DFT results

Compound & Space group & System & Method & Remark & Result & measured \\
\hline
orthorhombic Zr$_{2}$CrMnCo$_{2}$ intermetallic & Cmcm, no. 63 & -1.5% biaxial strain in the (100) plane & GGA-PBEsol & doubtful & volume per atom 13.5 Å3/atom & - \\
orthorhombic Nb$_{6}$Mo$_{5}$Ni intermetallic & Immm, no. 71 & - & GGA-PBEsol & - & electronic DOS in a window of about ±0.4 eV centered on the Fermi energy 0.728 states/eV per atom; Voigt–Reuss–Hill shear modulus 87.99 GPa; E$_{Hill}$ 233.6 GPa; isotropic Poisson ratio (VRH) 0.327; speed of sound (longitudinal, polycrystalline) 6.008 km/s; polycrystalline shear wave velocity 3.044 km/s & - \\
monoclinic B$_{4}$N$_{2}$PSb & Cm, no. 8 & -3% biaxial strain in the (100) plane, other dimensions held & GFN1-xTB (tight binding) & - & electronic DOS in a window of about ±0.2 eV centered on the Fermi energy 0.081 states/eV per atom; strain energy per atom 29.13 meV atom⁻¹; average in-plane stress (tensile positive) -15.27 GPa & - \\
tetragonal barium lutetium manganese oxide (BaLuMn$_{2}$O$_{6}$) & P4/mmm, no. 123 & - & MACE-MPA-0 (machine-learned potential) & - & elastic stiffness c44 81.18 GPa; isotropic Poisson ratio (VRH) 0.274; speed of sound (longitudinal, polycrystalline) 6.173 km/s; polycrystalline shear wave velocity 3.444 km/s; Θ$_{D}$ (elastic) 501.5 K & - \\
MnP-type palladium monosilicide & Pnma, no. 62 & at 3 GPa & PET-MAD-S 1.6 (machine-learned potential) & - & Voigt–Reuss–Hill shear modulus 66.43 GPa; E$_{Hill}$ 175.2 GPa; isotropic Poisson ratio (VRH) 0.319; speed of sound (longitudinal, polycrystalline) 5.679 km/s; polycrystalline shear wave velocity 2.930 km/s; Θ$_{D}$ (elastic) 401.2 K & - \\
triclinic C$_{8}$H$_{12}$S$_{4}$ & P$\bar{1}$, no. 2 & at 1 GPa & r2SCAN+D3(BJ) & - & hole eff. mass (directional harmonic avg.) 2.045 mₑ & - \\
BaAg2GaSe4 & I-42m & - & GGA-PBEsol & - & volume per atom 25.0 Å3/atom & - \\
trigonal tin diselenide & P$\bar{3}$m1, no. 164 & on the lattice of SnS2 & r2SCAN+D3(BJ) & - & calculated direct band gap 1.538 eV & unstrained SnSe2 (P-3m1): smallest direct gap 1.62 eV (optical measurement) \\
rhombohedral SrAlB$_{2}$O$_{6}$ & R$\bar{3}$, no. 148 & at 2 GPa & r²SCAN & - & volume per atom 10.6 Å3/atom & - \\
tetragonal VRuFe$_{2}$ intermetallic & P4/mmm, no. 123 & - & revTPSS & doubtful & volume per atom 11.8 Å3/atom & - \\
K2SnAs2 & Ibam & - & HSE & - & calculated band gap 1.64 eV & - \\
Hf3MoC4 & I4/mmm & - & PET-MAD-S 1.6 (machine-learned potential) & - & enthalpy of formation -0.82 eV atom⁻¹ & - \\
tetragonal Co$_{3}$Zn$_{2}$ intermetallic & P4/mmm, no. 123 & - & MACE-MPA-0 (machine-learned potential) & without LO-TO splitting & ω$_{max}$(Γ) 251 cm⁻¹ & - \\
cubic TiAl$_{7}$ intermetallic & Fm$\bar{3}$m, no. 225 & - & GGA-PBEsol & without LO-TO splitting & ω$_{max}$(Γ) 341 cm⁻¹ & - \\
trigonal VSeTe & P$\bar{3}$m1, no. 164 & on the lattice of MoSeTe & r2SCAN+D3(BJ) & - & calculated band gap 0.00 eV & - \\
NbWCd2N4 & P-6m2 & - & WC & - & calculated band gap 0.00 eV & - \\
tetragonal Sr$_{5}$Ag intermetallic & P4/mmm, no. 123 & - & r²SCAN & - & lattice parameter a 4.089 angstrom; c 16.69 angstrom; density 3.248 g cm⁻³; average nearest-neighbour interatomic distance 3.761 angstrom & - \\
triclinic C$_{10}$H$_{12}$N$_{2}$O$_{4}$ & P$\bar{1}$, no. 2 & - & DSH & - & calculated band gap 6.96 eV & - \\
Zr3AlTe & Cmcm & - & PET-OMAD-S (machine-learned potential) & without LO-TO splitting & ω$_{max}$(Γ) 353 cm⁻¹ & - \\
monoclinic silver gold bromide (AgAuBr$_{4}$) & C2/m, no. 12 & - & HSE06+D3(BJ) & - & calculated direct band gap 1.546 eV; median optical transition energy 2.951 eV & - \\
GaAg3 & P63/mmc & - & vdW-DF2 & - & volume per atom 20.3 Å3/atom & - \\
full-Heusler ZrCo2Ga & Fm-3m & +2% biaxial strain in the (001) plane & rMS-RPBEl & - & volume per atom 14.0 Å3/atom & - \\
tetragonal Fe$_{5}$Co$_{3}$ intermetallic & I4/mmm, no. 139 & - & r²SCAN & - & volume per atom 11.4 Å3/atom & - \\
rhombohedral C$_{4}$F$_{6}$ & R$\bar{3}$m, no. 166 & +3% biaxial strain in the (0001) plane, other dimensions held & TASK & - & calculated band gap 7.21 eV & - \\
orthorhombic Ta$_{5}$Fe intermetallic & Cmmm, no. 65 & spins ferromagnetic & GGA-PBEsol & - & volume per atom 16.4 Å3/atom & - \\
Ag3TeSe4 & Cmmm & +1% uniaxial strain along [001] & PET-OMat-S (machine-learned potential) & doubtful: the cells may differ in a second way, such as a distortion that only some of them made, so their differences needn't come from the stated change & strain energy per atom -4.970 meV atom⁻¹; stress along the uniaxial loading direction (positive for tension) 0.371 GPa & - \\
K2Zn3Cd5P2As4 & Fmm2 & - & HSE & - & density 5.069 g cm⁻³; average nearest-neighbour interatomic distance 2.730 angstrom; lattice parameter a 8.638 angstrom; lattice constant b 8.754 angstrom; c 20.76 angstrom; avg. NN distance at the K site (20 neighbors) 3.996 angstrom & - \\
MnMo5 & Cmmm & - & GGA-PBEsol & not the ground state & speed of sound (longitudinal, polycrystalline) 6.069 km/s; polycrystalline shear wave velocity 3.314 km/s; Θ$_{D}$ (elastic) 449.8 K & - \\
CoIn2GeO6 & R3 & - & GGA-PBEsol & - & volume per atom 11.1 Å3/atom & - \\
Zr2TiS4Se2 & P3m1 & +3% uniaxial strain along [11-20], other dimensions held & HSE06+D3 & - & average nearest-neighbour interatomic distance 2.536 angstrom; minimum first-shell coordination distance d$_{min}$ of Se 2.658 angstrom; first-shell Se bond distance (max.) 2.686 angstrom & - \\
La2IrRu2Ni & C2/m & - & GGA-PBEsol & - & enthalpy of formation -0.34 eV atom⁻¹ & - \\
orthorhombic MgTiPt$_{4}$Ga$_{2}$ intermetallic & Amm2, no. 38 & on the lattice of MgScPt4Ga2 & PBEsol+DMFT & - & largest long-lived d-shell local moment in the paramagnetic state 0.111 Bohr magnetons; largest instantaneous d-shell magnetic moment 1.537 Bohr magnetons; ratio of the quasiparticle effective mass to the band mass 1.069 & - \\